Calculated properties

## orthorhombic Al₂NiIrCo₄ (No. 65)
PBEsol+SOC results
calculated band gap: 0.00 eV

## 9R-ZnS
revTPSS results
calculated band gap: 2.25 eV
experimental value: ZnS (phase not stated): band gap = 3.66 eV (300 K)

## monoclinic Ti₂PbBaO₆ (No. 8)
GGA-PBEsol results
remark: doubtful: it relaxed to a cell whose proportions differ from the given one's by over 8%
calculated band gap: 2.20 eV

## tetragonal Sn₂Mn₂Sm (No. 139), on the lattice of SmMn2Ge2
r²SCAN results
calculated band gap: 0.00 eV

## monoclinic Hf₂Ru₂C₃ (No. 12)
r²SCAN results
calculated band gap: 0.00 eV

## Al3As2Sb (P-3m1)
GGA-PBEsol results
calculated band gap: 0.00 eV

## Ti2Cu3Al (Cmmm)
HSE12s results
remark: doubtful: it relaxed to a cell whose proportions differ from the given one's by over 8%
calculated band gap: 0.00 eV

## SbAsTe3 (P21/m)
GGA-PBEsol results
calculated band gap: 0.17 eV

## β-Nb₂C (No. 162), +1.12% shear strain between [11-20] and [1-100]
r2SCAN-L results
calculated band gap: 0.00 eV
experimental value: unstrained NbC0.5 (alloy, orthorhombic): band gap = 0 eV (a metal, no gap)

## PbIn2SnO6 (R-3), at 1.5 GPa
r2SCANh results
calculated band gap: 3.05 eV

## monoclinic C₁₈H₈N₄O₂ (No. 12)
vdW-DF-cx results
calculated band gap: 1.42 eV

## trigonal Ir₂NiSi₂ (No. 164)
HSE06 results
calculated band gap: 0.00 eV

## TiPt3S3Se5 (P3m1)
HSE06+D3(BJ) results
calculated band gap: 0.00 eV

## monoclinic TiSr₂Ba₂GeS₈ (No. 6), on the lattice of Ba2Sr2PbGeS8
HSE06 results
calculated band gap: 3.31 eV

## orthorhombic PdK₂S₂ (No. 55)
HSE06 results
calculated band gap: 2.22 eV

## tetragonal Ni₂PdPtFe₆ (No. 99)
TM results
calculated band gap: 0.00 eV

## orthorhombic Ge₄SeTe₃ (No. 26), +3% biaxial strain in the (001) plane
r2SCAN+rVV10 results
calculated band gap: 0.64 eV

## beta-PbO (Pbcm), +1.6% uniaxial strain along [001]
HSE06+D3 results
calculated band gap: 3.04 eV
experimental value: unstrained PbO (orthorhombic beta, Pbcm): band gap = 2.5 eV

## Mn4Pt2CuAu (C222)
HSE06 results
calculated band gap: 0.00 eV

## rhombohedral ZnGaInO₄ (No. 160)
HSE03 results
calculated band gap: 2.70 eV
experimental value: ZnGaInO4 (R-3m): band gap = 3.5 eV (single crystal)

## hexagonal Sb₃S₄ (No. 176)
HSE06 results
calculated band gap: 0.00 eV

## rhombohedral B₇Bi₃As₂Sb₂ (No. 160)
GGA-PBEsol results
calculated band gap: 0.23 eV

## hexagonal ReO₃ (No. 191)
HSE06 results
calculated band gap: 0.00 eV
experimental value: ReO3 (Pm-3m): band gap = 0 eV (metallic, no gap)

## tetragonal Zn₈Pt (No. 139), -1% biaxial strain in the (001) plane
r²SCAN results
calculated band gap: 0.00 eV